Computed values

GeSi3 (R3m), -1.2% biaxial strain in the (0001) plane | GW (G₀W₀@PBE) | calculated smallest direct gap: 1.954 eV
KLaTi2O6 (potassium lanthanum titanium oxide) (P4/mmm) | DFT-LDA | calculated smallest direct gap: 1.990 eV
gallium(III) phosphide (R-3m), -1% biaxial strain in the (11-20) plane | DFT (PBEsol) | calculated smallest direct gap: 1.062 eV; vs lab value: unstrained GaP (F-43m): smallest direct gap 2.78 eV (298 K, at zone centre)
LiAgCl2 (lithium silver chloride) (R-3m), +1.6% uniaxial strain along [1-100] | DFT (PBE) | calculated smallest direct gap: 3.017 eV
In2GaAlN4 (indium gallium aluminum nitride) (I-4), -1.5% biaxial strain in the (001) plane | DFT (PBE) | calculated smallest direct gap: 1.090 eV
cubic perovskite cesium lead trifluoride | DFT (PBE) | calculated smallest direct gap: 2.659 eV
Hf2ZrTiO8 (hafnium zirconium titanium oxide) (Pmm2), at 1.5 GPa | DFT (PBE) | calculated smallest direct gap: 2.876 eV
vacancy-ordered double perovskite potassium hexachlorotitanate (Fm-3m) | B3LYP | calculated smallest direct gap: 3.778 eV
GaS, sheet, +0.75% uniaxial strain in its plane, at right angles to a shortest lattice vector | HSE06@PBE | calculated smallest direct gap: 3.786 eV
cubic cesium lead trichloride, +1.6% biaxial strain in the (001) plane | GW (G₀W₀@PBE) | calculated smallest direct gap: 3.598 eV
TaNbO5 (tantalum niobium oxide) (Pmm2), +3.6% shear strain between [010] and [100] | PBE0@PBE | calculated smallest direct gap: 5.249 eV
zirconium(IV) sulfide, nanosheet, on the lattice of SnS2 | DFT (PBEsol) | calculated smallest direct gap: 1.630 eV
silicon (C2/m) | DFT-LDA | calculated smallest direct gap: 0.453 eV; vs lab value: Si (diamond, Fd-3m): smallest direct gap 3.3 eV (300 K)
Ga6P5As (Pmm2) | DFT (PBEsol) | calculated smallest direct gap: 1.243 eV
Lu2InGaO6 (lutetium indium gallium oxide) (P-6m2) | HSEsol | calculated smallest direct gap: 4.061 eV
FeSi-type ruthenium monosilicide, +0.75% biaxial strain in the (110) plane | PBE0@PBE (remark: doubtful: the step to a band edge, which was taken from another method's bands, may not hold here) | calculated smallest direct gap: 0.988 eV; vs lab value: unstrained RuSi (P213): band gap 0.31 eV (activated resistivity)